Computed values

When FeMnPtTi [F-43m] is calculated with MACE-MPA-0 (machine-learned potential) (remark: without LO-TO splitting), the ω_max(Γ) is 226 cm^-1. We ran r2SCAN meta-GGA on Mo3V2 [R-3m] and found that its average volume per atom is 14.6 A^3/atom. When B2 BaS (P = 6 GPa) is calculated with HLE17 (remark: doubtful), the hole effective mass mh* harmonically averaged over directions is 0.542 mₑ. We ran rev-vdW-DF2 on MoReS4 [P-6m2] (P = 1.5 GPa) and found that its calculated bandgap energy is 0.00 eV. We ran DFT (PBEsol) on Mo3NiRu2 [P-6m2] and found that its mean density of states in a window of roughly ±0.2 eV centred on EF is 0.861 states/eV per atom, its Hill-averaged shear modulus GH is 113.6 GPa, its Hill Young's modulus EH is 300.7 GPa, its C11 is 429.6 GPa, its C12 is 242.1 GPa and its C13 is 175.8 GPa. When F [Pbca] is calculated with SCAN+rVV10 (remark: doubtful), the hole effective mass mh* harmonically averaged over directions is 7.236 mₑ. When CuNi [Pm-3m] is calculated with DFT-LDA, the mean density of states in a window of roughly ±0.2 eV centred on EF is 1.778 states/eV per atom, the mean Fermi speed is 1.738 10⁵ m/s, the DOS spin polarization near EF is -25.55 % and the maximum spin magnetic moment on a single atom is 0.120 Bohr magnetons. We ran DFT-LDA on AlFe6Ge2 [P-62m] (remark: doubtful: it includes the strain energy of another functional's geometry) and found that its formation energy from the elements is -0.08 eV atom⁻¹. We ran r2SCAN meta-GGA on BiGa [I4/m] (at the lattice parameters of InBi) and found that its mean density of states in a window of roughly ±0.2 eV centred on EF is 0.437 states/eV per atom. When CIn2Zr2 [R-3m] is calculated with AM05, the mean density of states in a window of roughly ±0.2 eV centred on EF is 0.465 states/eV per atom. We ran DFT-LDA on ordered GeSe0.75Te0.25 [Pm] and found that its calculated Eg^dir is 0.751 eV. When SeSiTa2Te [P3m1] (+1% [1-100] uniaxial strain) is calculated with DFT-LDA, the mean density of states in a window of roughly ±0.2 eV centred on EF is 0.276 states/eV per atom. When N2SiZn [R3m] (at the lattice parameters of ZnGeN2) is calculated with HSE06 hybrid DFT, the calculated bandgap energy is 1.46 eV. We ran DFT (PBEsol) on Ba4Hf3O10 [I4/mmm] (ε = -3% along [001], all other strain components zero) (remark: doubtful) and found that its hole effective mass mh* harmonically averaged over directions is 1.927 mₑ. When AsHSr [R3m] (biaxially strained by -1.5% in the (0001) plane) is calculated with r2SCAN-L, the average volume per atom is 21.7 A^3/atom. We ran r2SCAN meta-GGA on P2Sc3Ti [P63/mmc] (P = 6 GPa) and found that its average volume per atom is 19.1 A^3/atom. We ran PBEsol+DMFT on Cu2S2SeSn [C2/m] and found that its maximum dynamically screened moment of a d shell in the paramagnetic state is 0.038 Bohr magnetons, its largest instantaneous d-electron local moment is 0.523 Bohr magnetons and its quasiparticle mass enhancement is 1.011. We ran WC on Mn2PdTi3 [P4/mmm] (remark: doubtful: it includes the strain energy of another functional's geometry) and found that its formation energy from the elements is -0.45 eV atom⁻¹. When Ag2MgSeSnTe3 [Amm2] (Cm-type order, 42% pairs of dissimilar atoms) is calculated with DFT (PBEsol), the calculated bandgap energy is 0.00 eV. In the lab, unstrained C (Fd-3m) shows a volume of 5.67 Å³/atom (diffraction). When C [R-3m] (+1% [0001] uniaxial strain) is calculated with DFT-LDA, the average volume per atom is 8.9 A^3/atom. As measured, FeO3Ti (ilmenite, R-3) has a formation enthalpy of -1232 kJ/mol (298 K). We ran r2SCAN meta-GGA on FeO3Ti [Pm-3m] (remark: doubtful) and found that its formation energy from the elements is -1.53 eV atom⁻¹. When TaWB [P4/mbm] is calculated with MACE-MPA-0 (machine-learned potential), the B0 is 324 GPa. We ran r2SCAN meta-GGA on Al6AsN2P3 [P3m1] (biaxially strained by -1% in the (0001) plane) and found that its average volume per atom is 16.9 A^3/atom. We ran DFT-LDA on HfRh5 [Cmmm] and found that its mean density of states in a window of roughly ±0.2 eV centred on EF is 1.155 states/eV per atom. We ran HSE06 hybrid DFT on CaCl6Li2Mg [R3] and found that its calculated bandgap energy is 7.06 eV. We ran MACE-MPA-0 (machine-learned potential) on BiLaLi2S4 [P2/m] and found that its Hill-averaged shear modulus GH is 19.06 GPa, its Hill Young's modulus EH is 49.80 GPa, its ν_VRH is 0.307, its speed of sound (longitudinal, polycrystalline) is 3.889 km s⁻¹, its isotropic aggregate VS is 2.053 km s⁻¹ and its ΘD (elastic) is 242.1 K. When In2SSiTe2 [P3m1] is calculated with HSE06 hybrid DFT, the calculated bandgap energy is 0.00 eV. We ran SevenNet-l3i5 (machine-learned potential) on PdTl6 [P4/mmm] and found that its average volume per atom is 29.3 A^3/atom. When MoS3 [Pnma] is calculated with rev-vdW-DF2, the hole effective mass mh* harmonically averaged over directions is 0.949 mₑ. When CaPdAu [Imma] is calculated with HSE06 hybrid DFT, the calculated bandgap energy is 0.00 eV. When ordered In0.5Al0.5As [P3m1] is calculated with HSE06 hybrid DFT, the calculated Eg^dir is 1.185 eV. When BeCd3STe3 [R3m] is calculated with TPSS (remark: doubtful), the hole effective mass mh* harmonically averaged over directions is 0.382 mₑ.